Y3Co2Ga (P4/mmm), -2.25% biaxial strain in the (001) plane, other dimensions held by HLE17 → calculated Eg 0.00 eV
GaO6Sc3 (R-3, rhombohedral) by SevenNet-l3i5+D3(BJ) (machine-learned potential) → ΔHf -3.20 eV/atom
AlGa3InP5 (Cm, monoclinic) by r2SCAN meta-GGA → average nearest-neighbor distance around Ga (CN = 4) 2.372 Å, average nearest-neighbor distance around In (CN = 4) 2.524 Å
AuRbS (Cmcm, orthorhombic), in the unit cell of KAuS by DD-RSH-CAM → calculated smallest direct gap 4.034 eV
CsNdS2 (P63/mmc), at 3 GPa by DFT (PBEsol) → net magnetization 0.75 Bohr magnetons per atom
AlNiP (F-43m, cubic) by DFT (PBEsol) → ΘD (elastic) 454.6 K
molybdenum (Mo), [001] axis strained by +3%, remaining dimensions unchanged by DFT (PBEsol) → basal-plane ρe-ph at 300 K 6.086 μΩ cm, phonon-induced electrical resistivity in the c direction at 300 K 6.176 μΩ cm, electron-phonon coupling constant λ 0.455, electronic mean free path ℓ at 300 K 11.53 nm; vs measured: unstrained Mo (Im-3m): resistivity = 5.4 μΩ cm (298 K), resistivity = 5 μΩ cm; unstrained Mo (bcc, Im-3m): electron–phonon coupling constant = 0.41
C2HfNb2 (Immm, orthorhombic) by DFT (PBEsol) → ΔHf -0.72 eV/atom
Al2As2BSb (Imm2, orthorhombic), in the unit cell of Ga2BAs2Sb by HISS+SOC → calculated Eg 1.63 eV
BiS2Sb3Te4 (R3m, rhombohedral) by rVV10 → average volume per atom 31.2 Å3/atom
Al2BN3 (Cc, monoclinic) by DFT (PBEsol) → calculated Eg 2.80 eV
STi2 (P63/mmc, hexagonal) by PBEsol+DMFT → highest long-lived on-site d-electron moment in the paramagnetic (PM) phase 0.103 Bohr magnetons, largest equal-time local magnetic moment of any d shell 1.616 Bohr magnetons, QP mass enhancement 1.201
Ba2F6Zn (P-3m1, trigonal), uniaxially strained by +1.5% along [0001] by DFT-LDA → total energy per atom referenced to zero strain 1.022 meV atom⁻¹, applied uniaxial stress (σ > 0 for tension) 1.616 GPa
α-NaFeO2-type HfN2Sr by HSE06 hybrid DFT → calculated smallest direct gap 1.845 eV
CoV (Pm-3m, cubic) by HSEsol → net magnetization 1.01 Bohr magnetons per atom
Mg4Se2Te3Zn (I-4m2, tetragonal) by MACE-MPA-0 (machine-learned potential) (remark: without LO-TO splitting) → ω_max(Γ) 282 cm^-1
Ca2In4O7S (R3m, rhombohedral) by r2SCAN meta-GGA → average electron effective mass 0.29 m0
Hf3Zr (P-6m2, hexagonal) by DFT-LDA → electronic density of states near the Fermi level (within about 0.2 eV) 0.911 states/eV per atom, avg. Fermi velocity vF 3.226 10⁵ m/s
Sr2CaSnTe2Se2 (P2/m), +1.2% shear strain between [001] and [010] by N12 → average ε∞ 7.710, direction-averaged n(0) 2.777
SbTe5 (P2/m), +1% biaxial strain in the (001) plane by DFT-LDA → electronic density of states near the Fermi level (within about 0.2 eV) 0.533 states/eV per atom, average in-plane normal stress (+ tensile, − compressive) 0.396 GPa
ClITl2 (Amm2, orthorhombic), -0.5% (001) biaxial strain by DFT-LDA (remark: without LO-TO splitting) → ω_max(Γ) 110 cm^-1
MnGa2S4 (I-4) by SevenNet-0 (machine-learned potential) → average volume per atom 22.5 Å3/atom; vs measured: MnGa2S4 (C2/c): volume = 20.77 Å³/atom (diffraction)
TiN (Pm-3m) by DFT-LDA → average volume per atom 11.1 Å3/atom; vs measured: TiN (Fm-3m): volume = 9.49 Å³/atom (diffraction)
Cr3IrPt2Zr6 (Cmmm, orthorhombic) by PET-OMat-S (machine-learned potential) → ΔHf -0.44 eV/atom
Ag3Pd (I4/mmm, tetragonal) by PET-OMat-S (machine-learned potential) → average volume per atom 17.1 Å3/atom
P5Ta3 (Cmcm, orthorhombic) by DFT (PBEsol) → average volume per atom 17.1 Å3/atom
B3CSc2 (Imm2, orthorhombic) by r2SCAN meta-GGA → average volume per atom 9.5 Å3/atom
Br4ORbTa (C2, monoclinic) by rVV10 → ΔHf -1.85 eV/atom
HfN3Sc2 (P-3m1, trigonal) by LDA+SOC → electronic density of states near the Fermi level (within about 0.2 eV) 0.182 states/eV per atom
TiTaWAl (Pmmm) by HISS → softest optical mode frequency at q = 0 (negative if unstable) 115.4 cm^-1
As4Pb2SiSn (I-4, tetragonal) by PET-OMAD-S (machine-learned potential) → average volume per atom 27.3 Å3/atom
Mo3S4Te4Ti (P3m1, trigonal) by r²SCAN+D3(BJ) → average volume per atom 21.8 Å3/atom